DFT-PBEsol run on Gd2Pd6In (space group P-3m1) finished: spin polarisation in the vicinity of the Fermi level = -3.25 %, Hill-averaged shear modulus GH = 24.57 GPa, isotropic Young's modulus in the Voigt–Reuss–Hill (VRH) scheme = 69.00 GPa, elastic stiffness constant C11 = 193.2 GPa, elastic stiffness constant C12 = 87.75 GPa, elastic stiffness constant C13 = 96.52 GPa
SevenNet-l3i5 (machine-learned potential) run on intermetallic Mg2Rh2Ga3 (space group C2/m, monoclinic) (remark: doubtful: it relaxed to a cell whose proportions differ from the given one's by over 8%) finished: atomic volume = 17.1 Å³ per atom
r2SCAN+rVV10 run on lithium niobate-type MgTiO3 finished: computed energy gap = 3.96 eV; vs experimental value: MgTiO3 (R-3): band gap = 3.7 eV (298 K)
DSH run on SbAlO3 (space group Cm, monoclinic) finished: computed minimum direct band gap = 4.577 eV, median optical transition energy = 8.950 eV
AFQMC run on CO2 (space group Pbcn, orthorhombic) finished: cohesive energy of the solid = 5.700 eV/atom
r2SCAN+rVV10 run on GeClBr (space group C2/m, monoclinic), at 4 GPa finished: atomic volume = 24.3 Å³ per atom
DFT-r2SCAN run on lanthanum platinum silicide (LaPtSi2) (space group Cmcm, orthorhombic) (remark: doubtful: it includes the strain energy of another functional's geometry) finished: ΔHf = -1.08 eV/atom
HSE12s run on Mg2SbPO6 (space group Cmcm, orthorhombic) finished: computed energy gap = 4.66 eV
DFT-r2SCAN run on lanthanum rhodium germanide (La3Rh4Ge4) (space group Immm, orthorhombic), +3% biaxial strain in the (001) plane, other dimensions held finished: computed energy gap = 0.00 eV
MACE-MPA-0 (machine-learned potential) run on ordered TiAs0.125P0.375Sb0.5 (space group I4/mmm, tetragonal) (remark: without LO-TO splitting) finished: highest-frequency Γ mode without LO–TO splitting = 332 cm⁻¹
PET-OMAD-S+D3(BJ) (machine-learned potential) run on ordered Sn0.5Ge0.5S0.5Se1.5 (space group P2_1/m, monoclinic) (remark: doubtful: it relaxed to a cell whose proportions differ from the given one's by over 8%) finished: atomic volume = 21.4 Å³ per atom
PET-OMat-S (machine-learned potential) run on barium tantalum sulfide (BaTa2S6) (space group C2/m, monoclinic), -1% biaxial strain in the (100) plane finished: atomic volume = 27.3 Å³ per atom
DFT-PBEsol run on strontium scandium tantalum oxide (Sr2ScTaO6) (space group P4/mmm, tetragonal), +1.5% uniaxial strain along [001] finished: atomic volume = 13.3 Å³ per atom
SevenNet-l3i5 (machine-learned potential) run on magnesium gallium tin nitride (MgGa2SnN4) (space group Pmm2, orthorhombic) finished: Hill-averaged shear modulus GH = 69.70 GPa, isotropic Young's modulus in the Voigt–Reuss–Hill (VRH) scheme = 179.5 GPa, νH = 0.287, isotropic aggregate VP = 6.595 km/s, speed of sound (shear waves, polycrystal) = 3.601 km/s, Debye temperature ΘD from the average sound velocity = 507.6 K
PET-OMat-S (machine-learned potential) run on intermetallic RuNi2Pt2Pd (space group P4/mmm, tetragonal), +2% biaxial strain in the (001) plane finished: atomic volume = 13.9 Å³ per atom
AM05 run on PdNiF6 (space group R-3), spins parallel finished: magnetic moment per atom = 0.25 μ_B/atom; vs experimental value: PdNiF6 (LiSbF6 type, R-3): saturation moment per atom = 0.177 μB (4.2 K, magnetization vs 1/H)
DFT (LDA) run on intermetallic CaLaIn4 (space group F-43m, cubic) finished: average DOS within approximately ±0.2 eV of the Fermi level = 0.703 states/eV per atom
r2SCAN+D3(BJ) run on silver gold chloride (AgAuCl4) (space group C2/m, monoclinic) finished: median optical transition energy = 4.063 eV
Stillinger-Weber (force field) run on ordered Hg0.75Zn0.25S (space group Amm2, orthorhombic), Imm2 order finished: atomic volume = 23.7 Å³ per atom
GAM run on silver nickel silicide (Ag3Ni4Si) (space group P4/mmm, tetragonal), at 9 GPa finished: atomic volume = 12.9 Å³ per atom
MS-B86bl run on intermetallic Sr2ZnGa (space group R3m, rhombohedral) (remark: doubtful: it includes the strain energy of another functional's geometry) finished: ΔHf = -0.30 eV/atom
r2SCAN+D4 run on cesium mercury selenide (Cs2HgSe2) (space group C2/m, monoclinic) finished: ΔHf = -1.00 eV/atom
mTASK run on LiBaPb3B3N6 (space group R-3m, rhombohedral) finished: electron effective mass = 0.40 m_e
rVV10 run on C3H3BrN2O3 (space group P2_1/m, monoclinic) finished: Hill-averaged shear modulus GH = 6.79 GPa, isotropic Young's modulus in the Voigt–Reuss–Hill (VRH) scheme = 17.61 GPa, νH = 0.296
r2SCAN+D3(BJ) run on C18H12N2S2 (space group P-1) (remark: without LO-TO splitting) finished: highest-frequency Γ mode without LO–TO splitting = 3296 cm⁻¹
DFT-r2SCAN run on intermetallic SrAg2Pb2 (space group P4/nmm, tetragonal) (remark: doubtful) finished: average DOS within approximately ±0.2 eV of the Fermi level = 0.497 states/eV per atom
DFT-PBEsol run on intermetallic Sc3Ni2Cd (space group P4/mmm, tetragonal) finished: lowest zone-center optical phonon frequency (negative if imaginary) = 81.49 cm⁻¹
BEEF-vdW run on AlB2-type CrB2, +1.5% biaxial strain in the (0001) plane (remark: doubtful) finished: atomic volume = 7.9 Å³ per atom; vs experimental value: unstrained CrB2 (P6/mmm): volume = 7.82 Å³/atom (diffraction)
MS-B86bl run on NbFe3 (space group Pm-3m) finished: magnetic moment per atom = 0.70 μ_B/atom
DFT-r2SCAN run on Zn2SiAs3 (space group Cm) finished: average DOS within approximately ±0.2 eV of the Fermi level = 0.183 states/eV per atom
DFT (LDA) run on TaW2S4Se2 (space group P3m1, trigonal), +1.5% biaxial strain in the (0001) plane finished: average DOS within approximately ±0.2 eV of the Fermi level = 0.288 states/eV per atom
DFT-HSE06 run on silver gallium sulfide (AgGaS2) (space group R-3m, rhombohedral), +0.75% shear strain between [11-20] and [1-100] finished: computed energy gap = 1.79 eV; vs experimental value: unstrained AgGaS2 (I-42d): band gap = 2.56 eV